Simulation summary

DFT-r2SCAN gives Fe8Co2Ge (space group C2/m, monoclinic) a volume of 11.8 Å³ per atom.
DFT-r2SCAN gives alpha'-Sr2SiO4 (space group Pnma) a volume of 13.9 Å³ per atom.
DFT-PBEsol predicts that MgCoGa (space group Imma, orthorhombic) has a volume of 14.2 Å³ per atom.
DFT-r2SCAN gives ScWN3 (space group R3c, rhombohedral) a volume of 11.6 Å³ per atom.
DFT-r2SCAN gives CsCl-type TiBe a volume of 12.6 Å³ per atom.
DFT-r2SCAN predicts that NaMo6Se8 (space group R-3, rhombohedral) has a volume of 21.4 Å³ per atom. Experiment gives it a volume of 20.66 Å³/atom (300 K, diffraction).
DFT-r2SCAN predicts that L-Mg2NF has a volume of 10.9 Å³ per atom. In the lab, Mg2NF (I41/amd) shows a volume of 11.00 Å³/atom (diffraction).
DFT-r2SCAN gives Li2Pd (space group P6/mmm, hexagonal) a volume of 13.8 Å³ per atom. Measurements on it find a volume of 14.09 Å³/atom (diffraction).
OFR2 gives CoRuGa (space group P6_3/mmc, hexagonal) a volume of 12.6 Å³ per atom.
DFT-r2SCAN predicts that Zn2ScSbO6 (space group R3, rhombohedral) has a volume of 11.1 Å³ per atom.
DFT-r2SCAN gives LiSrGe2 (space group Pnma, orthorhombic) a volume of 23.1 Å³ per atom.
DFT-r2SCAN gives orthorhombic SiS2 (space group Ibam) a volume of 26.6 Å³ per atom. Experiment gives it a volume of 24.96 Å³/atom (diffraction).
r²SCAN+U gives Mn3W(PO4)6 (space group R3, rhombohedral) a volume of 12.2 Å³ per atom.
DFT-r2SCAN gives Na4FeAl3O8 (space group P1, triclinic) a volume of 12.6 Å³ per atom.
DFT-PBEsol predicts that Fe2Co3Al (space group P-3m1, trigonal) has a volume of 11.1 Å³ per atom.
DFT-r2SCAN gives ZrRh3Ge2 (space group P6_3/mmc, hexagonal) a volume of 15.3 Å³ per atom.
DFT-r2SCAN predicts that CsCl-type TaMo has a volume of 16.6 Å³ per atom.
DFT-r2SCAN predicts that Ti3Mn (space group Immm, orthorhombic) has a volume of 15.2 Å³ per atom.
r²SCAN+rVV10 predicts that SrO2 (space group I4/mmm, tetragonal) has a volume of 13.7 Å³ per atom. In the lab, it shows a volume of 13.76 Å³/atom (diffraction).
r²SCAN+U gives Cu2NiTeO6 (space group Ibca, orthorhombic) a volume of 10.9 Å³ per atom.
DFT-HSE06 predicts that BiInS2 (space group P2_1/m, monoclinic) has a volume of 26.5 Å³ per atom.
r²SCAN+U+rVV10 predicts that Cu6CrO8 (space group Fm-3m, cubic) has a volume of 12.2 Å³ per atom.
r²SCAN+rVV10 predicts that SrCaMgAs2 (space group Cmc2_1, orthorhombic) has a volume of 26.3 Å³ per atom.
DFT-r2SCAN gives RhZn3 (space group I4/mmm, tetragonal) a volume of 13.5 Å³ per atom.
DFT-HSE06 gives LiCr2(PO4)3 (space group Cc, monoclinic) a volume of 11.5 Å³ per atom.
r²SCAN+U gives Li3FeO3 (space group Pnma, orthorhombic) a volume of 9.9 Å³ per atom.
r²SCAN+rVV10 gives CaP (space group P-62m) a volume of 23.8 Å³ per atom.
DFT-r2SCAN gives NbPt6Ga (space group Fm-3m, cubic) a volume of 15.3 Å³ per atom.
DFT-r2SCAN predicts that Li7TaO6 (space group R3, rhombohedral) has a volume of 9.1 Å³ per atom.
r²SCAN+rVV10 predicts that chalcopyrite AgInSe2 has a volume of 27.6 Å³ per atom. In the lab, it shows a volume of 27.00 Å³/atom (diffraction).
r²SCAN+rVV10 predicts that ScSb3Te6 (space group P2_1/m, monoclinic) has a volume of 32.2 Å³ per atom.
DFT-r2SCAN predicts that Ni6AlSn (space group P4/mmm, tetragonal) has a volume of 11.8 Å³ per atom.